DFT results

1. half-Heusler ScPtSb: r2SCAN meta-GGA calculated direct band gap 1.06 eV
2. monoclinic S1 Sb1 Se1 Tl1 (P2_1/m): HSE06 hybrid DFT calculated direct band gap 0.75 eV, calculated fundamental gap including spin–orbit effects 0.55 eV
3. hexagonal titanium vanadium oxide TiVO2 (P-6): HSE06 hybrid DFT calculated direct band gap 0.52 eV, mass density 5.27 g/cm3, ΔE vs. competing phases 227 meV/atom
4. Ge2MoO6 (Pbcn): HSE06 hybrid DFT calculated direct band gap 1.64 eV
5. BeB10CAs2 (Cm): HSE06 hybrid DFT calculated direct band gap 3.68 eV
6. LiBr (F-43m): HSE06 hybrid DFT calculated direct band gap 6.23 eV [experimental value: LiBr (Fm-3m): band gap 7.6 eV]
7. Ca2Fe2TaN5 (C2): HSE06 hybrid DFT calculated direct band gap 2.44 eV, mass density 6.23 g/cm3
8. monoclinic Ge3 N6 W1 (Pm): r2SCAN meta-GGA calculated direct band gap 1.26 eV
9. monoclinic Ag5 F12 H2 (C2/m): HSE06 hybrid DFT calculated direct band gap 2.67 eV
10. monoclinic strontium yttrium aluminum oxide Sr6Y2Al4O15 (C2): HSE06 hybrid DFT calculated direct band gap 5.80 eV
11. rhombohedral Al1 C3 N1 Si3 (R3m): HSE06 hybrid DFT calculated direct band gap 4.14 eV
12. InAlO3 (Pnma): HSE06 hybrid DFT calculated direct band gap 4.21 eV, mass density 6.47 g/cm3, ΔE vs. competing phases 60 meV/atom